| Formula | Symmetry | Case | Theory | Remark | Result | measured |
|---|---|---|---|---|---|---|
| RbLi2O3 | Imm2 | - | DFT (PBEsol) | doubtful: the cell and its end members may not have kept one structure | ΔE_mix vs. Immm RbO and Immm LiO 92.41 meV atom⁻¹ | - |
| PtHfSi | P-62m | - | MACE-MPA-0 (machine-learned potential) | - | compression modulus 191 GPa | - |
| K2CsTeH | P4/mmm | - | DFT (r2SCAN) | - | maximum phonon frequency at Γ (simulation cell) 902.0 1/cm | - |
| Mo2Ru2Nb3 | R-3m | - | DFT (PBEsol) | - | compression modulus 248 GPa | - |
| ordered MgZn0.5Cd0.5TiO4 | Imm2 | - | r2SCAN+D3(BJ)-ATM | - | ΔE_f -2.73 eV per atom | - |
| ceria (cerium dioxide) | - | under biaxial strain of +1% in the (001) plane | DFT (r2SCAN) | - | wavenumber of the lowest-lying optical phonon at the Brillouin zone centre (negative if imaginary) 258.8 1/cm; lattice thermal conductivity at 300 K, averaged over x, y and z 11.84 W/m·K; lattice thermal conductivity perpendicular to the c axis at 300 K 11.72 W/m·K; κ_L along the c axis at 300 K 12.08 W/m·K; orientation-averaged phonon thermal conductivity at 300 K for isotopically pure material 11.86 W/m·K | unstrained CeO2 (Fm-3m): thermal conductivity 12.1 W/(m K) (ceramic, 99+% pure, density 7.0 g/cm3), thermal conductivity 12.1 W/(m K) (typical insulator ceramic), thermal conductivity 12 W/(m K) (300 K, technical insulator ceramic, not fully dense) |
| Sc2PbSnO6 | R3 | +1% biaxial strain in the (0001) plane | hybrid DFT (HSE06) | - | calculated E_g (direct) 3.523 eV; energy relative to the unstrained structure 2.569 meV atom⁻¹; average in-plane stress (σ_xx + σ_yy)/2 (tensile > 0) 3.136 GPa | - |
| InCu2AgS4 | I-42m | - | DFT (PBEsol) | - | volume 20.0 Å^3/atom | - |
| AlRu2Sc2 | Immm | under biaxial strain of +0.8% in the (001) plane | OFR2 | - | D(E) averaged from about 0.2 eV below to about 0.2 eV above E_F 0.652 states/eV per atom | - |
| Al3CuTi2 | P3m1 | - | PET-OMat-S (machine-learned potential) | - | volume 15.9 Å^3/atom | - |
| HfZrTiSeS5 | Cm | - | HSE06+D3(BJ) | doubtful | electron band mass 0.61 m₀ | - |
| cubic double perovskite strontium aluminum niobate | - | - | hybrid DFT (HSE06) | - | ΔE_f -3.10 eV per atom | - |
| CuSr2LiSb2 | P-6m2 | - | r2SCAN+D3(BJ) | - | calculated E_g (direct) 1.116 eV | - |
| La2Te2S | R-3m | - | HSE06+D3(BJ) | - | calculated bandgap 1.31 eV | - |
| ScCuAg2 | P4mm | - | DFT (r2SCAN) | - | D(E) averaged from about 0.2 eV below to about 0.2 eV above E_F 0.418 states/eV per atom; Fermi-surface average of v_F 5.747 10⁵ m/s; directionally averaged bare plasma frequency 5.114 eV; basal-plane Drude plasma energy ħω_p 4.683 eV; ω_p ∥ c 5.883 eV; direction-averaged resistivity scaling figure of merit (ρ_0λ) 12.26 10⁻¹⁶ Ω m² | - |
| γ2′-CdAu | - | - | DFT (PBEsol) | - | volume 18.2 Å^3/atom | volume 18.27 Å³/atom (diffraction) |